Calculated properties

- PdCo2Fe3 [Cmmm, #65]: PBE net magnetic moment μ 2.1 Bohr magnetons per atom
- TaMoN2 [P4/mmm], on the lattice of TaNbN2: TPSS net magnetic moment μ 0.0 Bohr magnetons per atom
- MnFe2PtPd8 [Pmm2]: PBEsol net magnetic moment μ 1.1 Bohr magnetons per atom
- H2FeO2 [P-3m1]: HSE06 net magnetic moment μ 0.8 Bohr magnetons per atom
- cubic double perovskite ReCrSr2O6: r2SCAN net magnetic moment μ 0.4 Bohr magnetons per atom [experiment: ReCrSr2O6 (Fm-3m): saturation moment per atom 0.129 μB (film, magnetometry)]
- MnZnO3 [I4/mcm, #140]: PBE net magnetic moment μ 0.0 Bohr magnetons per atom
- rocksalt CoH: PBEsol net magnetic moment μ 0.6 Bohr magnetons per atom
- B2 CoFe [Pm-3m, #221]: WC net magnetic moment μ 2.2 Bohr magnetons per atom [experiment: saturation moment per atom 2.5 μB (ordered CsCl type, 298 K, atomically ordered, approximate value)]
- cubic perovskite MnRbF3: PBEsol0 (remark: not the ground state) net magnetic moment μ 1.0 Bohr magnetons per atom
- TlV4O10 [C2/m, #12]: PBE+U net magnetic moment μ 0.1 Bohr magnetons per atom
- V2FeCuO6 [R3, #146]: r2SCAN net magnetic moment μ 0.7 Bohr magnetons per atom
- ReMoS3Te [P3m1, #156]: LDA net magnetic moment μ 0.0 Bohr magnetons per atom